DFT results

HSE06 gives hexagonal close-packed Ba (starting from the Cmcm structure) (remark: doubtful) an average Fermi velocity of 3.505 10⁵ m/s.

HSE06 gives tetragonal FeCuC5N6O (I4mm) ((001) in-plane biaxial strain of +2.4%) (remark: without LO-TO splitting) a highest-frequency Γ mode without LO–TO splitting of 2303 cm-1.

PBEsol gives trigonal Sc2SSeH2 (P-3m1) (remark: without LO-TO splitting) a highest-frequency Γ mode without LO–TO splitting of 1172 cm-1.

AM05 predicts that cubic GaVO4 (F-43m) has a calculated E_g of 3.61 eV.

SCAN gives InGaPSb (P3m1) (+4.5% shear strain between [0001] and [1-100]) (remark: doubtful: the gap is so narrow that the bands may be crossed or inverted) a calculated E_g of 0.13 eV.

r2SCAN predicts that NaAsS2 (Cc) has a ⟨ε_∞⟩ of 5.085 and a zero-frequency electronic refractive index (directional average) of 2.255.

PBEsol predicts that rhombohedral TaW2B6 (R-3m) has a volume per atom of 8.8 Å³/atom.

HSE06 gives monoclinic In4AlBi3Sb2 (C2) a calculated E_g of 0.00 eV.

PBEsol predicts that LaNi2Ga (R-3m) (on the lattice of LaNi2Si) has a bulk resistivity at room temperature of 26.6 μΩ cm.

LDA gives tetragonal Ba2CdWO6 (I4/m) (at 6 GPa) a calculated E_g of 2.95 eV.

PBEsol+SOC predicts that Sc3CoIn2 (P4/mmm) (+2.4% biaxial strain in the (110) plane) has a calculated E_g of 0.00 eV.

In the lab, unstrained Bi3O4Cl (C2/c) shows a band gap of 3.16 eV (powder, optical absorption edge). HSE06 predicts that Bi3O4Cl (P4/mmm) (on the lattice of Bi3O4Br) has a calculated E_g of 2.12 eV.

r2SCAN gives orthorhombic AcAg2BS4 (I222) (-3.6% axial strain in the [100] direction) a strain energy of 6.065 meV atom⁻¹ and a σ_uniaxial (tensile > 0) of -2.648 GPa.

revM11 predicts that orthorhombic CdZnPbO4 (Imma) has a calculated E_g of 6.46 eV.

rev-vdW-DF2 gives monoclinic Cs5H3F2 (C2/m) a volume per atom of 30.0 Å³/atom.

r2SCAN gives monoclinic VPt (P21/m) (lattice fixed to that of VNi) an average nearest-neighbor distance of 2.479 angstrom and a mean distance d_avg of the 12 nearest atoms from the Pt site of 2.551 angstrom.

PET-OMat-S (machine-learned potential) predicts that trigonal CoPd2In2 (P3m1) has a volume per atom of 18.3 Å³/atom.

PBEsol gives tetragonal VGaFe2 (P4/mmm) (lattice fixed to that of VGaRu2) (remark: doubtful) a minimum optical phonon frequency ω_min at the Γ point (imaginary modes negative) of 37.07 cm-1.

PET-OMat-S (machine-learned potential) gives tetragonal Pd4S (P-421c) (+2.4% axial strain in the [100] direction) a minimum optical phonon frequency ω_min at the Γ point (imaginary modes negative) of 44.69 cm-1.

r²SCAN+D4 predicts that KNa2Au3SbP (R3m) has a calculated E_g of 0.41 eV.

In the lab, unstrained Cu2CdSnSe4 (tetragonal, I-42m) shows a band gap of 0.89 eV. HSE06 predicts that stannite Cu2CdSnSe4 (+4.5% axial strain in the [001] direction) has a calculated minimum direct energy gap of 0.683 eV, a strain energy of 6.432 meV atom⁻¹ and a σ_uniaxial (tensile > 0) of 1.899 GPa.

PET-OMat-S (machine-learned potential) gives orthorhombic ordered RhSn1.5Si0.5 (Fmm2) (remark: without LO-TO splitting) a highest-frequency Γ mode without LO–TO splitting of 242 cm-1.

r2SCAN gives triclinic AgMnInTe3 (P1) ((100) in-plane biaxial strain of +1.5%) a magnetic moment per atom of 0.00 μB per atom.

PBEsol predicts that monoclinic AlB5Sb5As (Pm) has a formation energy per atom of 0.30 eV/atom.

MACE-MPA-0 (machine-learned potential) predicts that tetragonal CoNi2Ga (P4/mmm) (uniaxial strain ∥ [001]: -3%, transverse dimensions constant) has a minimum optical phonon frequency ω_min at the Γ point (imaginary modes negative) of 164.4 cm-1.

SOGGA predicts that Sr2Cu3O5 (Cmmm) has a volume per atom of 12.9 Å³/atom.

vdW-DF gives tetragonal Y4P3Se (I4/mmm) an average DOS within approximately ±0.2 eV of the Fermi level of 0.218 states/eV per atom.

r2SCAN gives tetragonal ordered CsNaSe0.5Te0.5 (P4mm) an a of 5.152 angstrom, a c-axis lattice parameter of 8.393 angstrom, a D_calc of 3.864 g/cc, an average nearest-neighbor distance of 3.274 angstrom and a mean interatomic distance between cesium and its 9 nearest neighbouring atoms of 3.870 angstrom.

HSE06 predicts that orthorhombic Co4Ni (Immm) ((100) in-plane biaxial strain of +2.4%) has a volume per atom of 12.2 Å³/atom.

rev-vdW-DF2 predicts that CdSb2 (Pna21) has a direction-averaged hole mass m_h (harmonic mean) of 0.342 m_e.

HSE06 gives BeGeP2 (I-42d) a formation energy per atom of -0.35 eV/atom.

PBEsol gives orthorhombic ordered RbBr0.75I0.25 (Cmmm) a formation energy per atom of -1.80 eV/atom.